DFT results

* C7H7IO4 (space group P-1): r²SCAN+D4 theoretical energy band gap 2.68 eV
* S2 Se4 Ti2 W1 (space group P3m1), -3% biaxial strain in the (0001) plane: r²SCAN+D3(BJ) strain component in the direction normal to (0001) 0.887 %
* Cu2 Ni1 Ti1 (space group P4/nmm): MACE-MPA-0 (machine-learned potential) atomic volume 12.9 A^3/atom
* Sn4Zn3PbSe2Te6 (space group Pm): PET-OMAD-S (machine-learned potential) ΔHf -0.28 eV per atom
* CuGaSnSe4 (space group I-4), -2% biaxial strain in the (001) plane: PET-OMat-S (machine-learned potential) energy relative to the unstrained structure 3.126 meV atom⁻¹, mean biaxial stress (tension positive) -0.993 GPa
* RbCN (space group R3m), on the lattice of KCN: DFT-PBEsol directionally averaged hole effective mass (harmonic mean) 1.980 m0
* BaAlCuS3 (space group Cmcm): WC absorption edge at α = 10 μm⁻¹ 2.286 eV, 589 nm reflectivity 28.61 %, index of refraction at 589 nm 3.278, imaginary part of the refractive index at 589 nm 0.256, index of refraction at 193 nm 2.448, imaginary part of the refractive index at 193 nm 2.143
* BaMg2O3 (space group Immm): DFT-PBEsol directionally averaged hole effective mass (harmonic mean) 0.866 m0
* N2 Sc3 Ti1 (space group P63/mmc), at 6 GPa: PBEsol+DMFT largest local d moment surviving at long times in the paramagnet 0.435 μB, largest equal-time local magnetic moment of any d shell 1.709 μB, quasi-particle mass in units of the bare band mass 1.268
* Mg3 O8 P2 (space group Cmce), +2% biaxial strain in the (001) plane, other dimensions held: hybrid DFT (HSE06) theoretical energy band gap 6.77 eV
* H6 Ni1 Pb1 (space group R-3m): DFT (r2SCAN) directionally averaged hole effective mass (harmonic mean) 0.587 m0, Voigt–Reuss–Hill shear modulus 26.44 GPa, VRH-averaged elastic modulus E 66.75 GPa, VRH Poisson's ratio 0.262, speed of sound (longitudinal, polycrystalline) 3.641 km s⁻¹
* TaNbV2Cr2 (space group Imm2): WC electronic density of states near the Fermi level (within about 0.2 eV) 0.487 states/eV per atom
* wolframite-type MnMoO4 (space group P2/c), -0.75% biaxial strain in the (001) plane: LC-ωPBE largest single-site spin moment (m_max) 4.535 μB
* Co2 Cu4 Mn1 Pt1 (space group Fmm2): DFT (r2SCAN) atomic volume 12.3 A^3/atom
* S4 Se1 Te1 Ti3 (space group P3m1), at 4 GPa: DFT (LDA) electronic density of states near the Fermi level (within about 0.2 eV) 0.343 states/eV per atom
* Cl1 Fe1 O4 W1 (space group Pmmn), spins parallel: r²SCAN+rVV10 net magnetic moment μ 0.71 μB/atom
* C2ClNO (space group P-1), at 1 GPa: GLLB-SC (remark: doubtful) directionally averaged hole effective mass (harmonic mean) 5.458 m0
* Ba1 Co1 F6 (space group R-3m): DFT (r2SCAN) net magnetic moment μ 0.62 μB/atom
* Cr1 Ga2 Sb2 (space group Ibam): SevenNet-0 (machine-learned potential) atomic volume 20.5 A^3/atom
* Bi3InS6 (space group Cmc21): HSEsol theoretical energy band gap 2.10 eV
* Cs2 I6 U1 (space group Fm-3m): DFT (r2SCAN) atomic volume 48.3 A^3/atom
* Au4 Bi4 Ca1 (space group I4/m): HSEsol theoretical energy band gap 0.00 eV
* La3Cu2Sn4 (space group C2/m), +2% biaxial strain in the (100) plane: DFT (LDA) electronic density of states near the Fermi level (within about 0.2 eV) 0.421 states/eV per atom
* CoPt2Ni3 (space group Pmmm), at 4 GPa: WC net magnetic moment μ 0.77 μB/atom
* Pb2SnSSe2 (space group Imm2): PBE0 theoretical minimum direct band gap 0.760 eV
* CsMg2Zn2Bi3 (space group R-3m): DFT (r2SCAN) ΔHf -0.28 eV per atom
* F12 Hf1 Mn1 Tl4 (space group R-3m), at 6 GPa: vdW-DF-cx atomic volume 14.6 A^3/atom
* In5 Ni1 (space group I4/mcm), +1.5% biaxial strain in the (001) plane: DFT-PBEsol atomic volume 21.8 A^3/atom
* W3Pt (space group Pm-3n), on the lattice of Nb3Pt: DFT-PBEsol bulk modulus 219 GPa
* GaIn4AsBi4 (space group R3m): rMS-RPBEl (remark: doubtful: it includes the strain energy of another functional's geometry) ΔHf 0.02 eV per atom
* S4 Se4 Ta1 W3 (space group Imm2), -2.4% biaxial strain in the (010) plane: HISS electronic density of states near the Fermi level (within about 0.4 eV) 0.223 states/eV per atom
* open-framework silicon (Si24) (space group Cmcm), -0.8% uniaxial strain along [001]: MS0 theoretical minimum direct band gap 1.116 eV [measured: unstrained Si (Cmcm): smallest direct gap = 1.39 eV (powder, optical absorption edge)]